Simulation summary

Sc3In3GaN7 in R3m, #160, biaxial ε_∥ = -0.5%, (0001) plane by GGA-PBEsol → volume 11.4 Å³ per atom
ordered SnS0.4Te0.6 in Cm, #8, biaxial ε_∥ = -2%, (001) plane by r²SCAN (remark: doubtful: the gap is so narrow that the bands may be crossed or inverted) → computed smallest direct gap 0.295 eV
CaSnF6 in Fm-3m, #225 by r²SCAN → lattice constant a 8.427 Å, density 3.028 g/cm³, mean distance to the nearest neighbour 2.003 Å
LaCuSi in P-6m2, #187 by r2SCAN-L → volume 21.4 Å³ per atom [experiment: LaCuSi (P63/mmc): volume 21.41 Å³/atom (diffraction)]
CoGe2 in Fm-3m, #225 by GGA-PBEsol → highest zone-centre vibration of the computed cell 248.9 cm⁻¹
ordered Mg0.8Zn0.2O in Immm, #71, under an applied pressure of 6 GPa by GGA-PBEsol → volume 9.1 Å³ per atom
WAlO4 in C2/m, #12, biaxial ε_∥ = +0.5%, (010) plane by PET-OMat-S+D3(BJ) (machine-learned potential) (remark: doubtful) → energy relative to the unstrained cell 0.610 meV/atom, mean in-plane stress, positive in tension 1.913 GPa
CdIn2S4 in I-4, #82 by PET-OMAD-S (machine-learned potential) → bulk modulus 30 GPa [experiment: CdIn2S4 (Fd-3m): bulk modulus 78 GPa (powder, high-pressure X-ray diffraction)]
SrMg2Zr3N6 in C2/m, #12 by LDA → volume 12.2 Å³ per atom
LiSrSb in P63/mmc, #194 by r²SCAN → formation energy -1.14 eV per atom
CsAlH4 in F-43m, #216 by GGA-PBEsol → lowest optical phonon at the zone centre (negative if imaginary) 100.4 cm⁻¹, mean electronic relative permittivity 2.696, long-wavelength refractive index (mean over directions) 1.642, birefringence (extraordinary less ordinary index) 0.000
ordered Mg0.4Zn0.6S in I-4m2, #119, at the lattice parameters of Mg2Zn3Se5 by r²SCAN (remark: without LO-TO splitting) → highest zone-center phonon frequency 362 cm⁻¹
CaCd2Zn2Te5 in R3m, #160 by GGA-PBEsol (remark: without LO-TO splitting) → highest zone-center phonon frequency 230 cm⁻¹
Zn3SeTe2 in P3m1, #156 by mBJ → mean electron effective mass 0.20 electron masses
CdY4Zn2Al in R-3m, #166 by r²SCAN → resistivity from phonons at 300 K (in the basal plane) 44.39 μΩ cm, resistivity from phonons at 300 K (along c) 56.33 μΩ cm, electron-phonon coupling constant λ 0.402, electrons' mean free path at 300 K 4.092 nm
MgCdZnSe3 in P1 by r²SCAN → formation energy -1.02 eV per atom